Computed values

PBE gives Cd$_{3}$HgZn$_{2}$Te$_{6}$ (space group P3m1) (under 3 GPa) a cell parameter a of 4.444 angstrom, a unit cell dimension c of 22.14 angstrom, a density of 6.290 g/cc, an avg. NN distance r$_{NN}$ of 2.709 angstrom, a shortest bond length from Te to its first coordination sphere of 2.625 angstrom and a largest Te–ligand distance in the first coordination shell of 2.792 angstrom. Measurements on Sc3CoC4 (high-temperature orthorhombic, Immm) find a = 3.395, b = 4.375, c = 11.997 Å (single crystal, 300 K, single-crystal X-ray diffraction, on the paper's own axes). r2SCAN gives Sc$_{3}$CoC$_{4}$ (space group Immm) ([100] axis strained uniaxially by -3%) a cell parameter a of 3.337 angstrom, a b lattice parameter of 4.361 angstrom, a unit cell dimension c of 12.02 angstrom, a density of 4.593 g/cc, an avg. NN distance r$_{NN}$ of 1.865 angstrom and a shortest bond length from Sc to its first coordination sphere of 2.343 angstrom. PBEsol gives Sr$_{2}$ZrTiO$_{6}$ (space group Amm2) (under 6 GPa) a cell parameter a of 7.869 angstrom, a b lattice parameter of 5.659 angstrom, a unit cell dimension c of 5.694 angstrom, a density of 5.374 g/cc, an avg. NN distance r$_{NN}$ of 2.055 angstrom and a shortest bond length from Zr to its first coordination sphere of 1.981 angstrom. LDA predicts that ordered Si$_{0.5}$Ge$_{0.375}$Sn$_{0.125}$ (space group Pmm2) has a cell parameter a of 3.968 angstrom, a b lattice parameter of 3.969 angstrom, a unit cell dimension c of 11.25 angstrom, a density of 4.207 g/cc and an avg. NN distance r$_{NN}$ of 2.410 angstrom. PBE gives ordered Si$_{0.5}$Ge$_{0.25}$Sn$_{0.25}$ (space group R3m) a cell parameter a of 4.114 angstrom, a unit cell dimension c of 20.34 angstrom, a density of 4.135 g/cc, an avg. NN distance r$_{NN}$ of 2.475 angstrom, a shortest bond length from Ge to its first coordination sphere of 2.416 angstrom and a largest Ge–ligand distance in the first coordination shell of 2.593 angstrom. PBE predicts that LaLuAl$_{2}$O$_{6}$ (space group P4/mmm) (under 2 GPa) has a cell parameter a of 5.286 angstrom, a unit cell dimension c of 3.720 angstrom, a density of 7.408 g/cc, an avg. NN distance r$_{NN}$ of 2.016 angstrom, a shortest bond length from La to its first coordination sphere of 2.643 angstrom and a largest La–ligand distance in the first coordination shell of 2.672 angstrom. Measurements on ScAl2 (Fd-3m) at ambient pressure find a density of 3.017 g/cm³ (X-ray density). Measurements on ScAl2 (MgCu2 type, Fd-3m) at ambient pressure find a = 7.579 Å. PBEsol predicts that C15 ScAl$_{2}$ (under 6 GPa) has a cell parameter a of 7.386 angstrom, a density of 3.261 g/cc, an avg. NN distance r$_{NN}$ of 2.762 angstrom, a shortest bond length from Al to its first coordination sphere of 2.611 angstrom, a largest Al–ligand distance in the first coordination shell of 2.611 angstrom and a volume strain ε$_{V}$ of -5.610 %. PBEsol gives FeSn$_{2}$ (space group Fmmm) ([001] axis strained uniaxially by +2%) a cell parameter a of 5.230 angstrom, a b lattice parameter of 9.069 angstrom, a unit cell dimension c of 9.296 angstrom, a density of 8.836 g/cc, an avg. NN distance r$_{NN}$ of 2.713 angstrom and a shortest bond length from Fe to its first coordination sphere of 2.615 angstrom.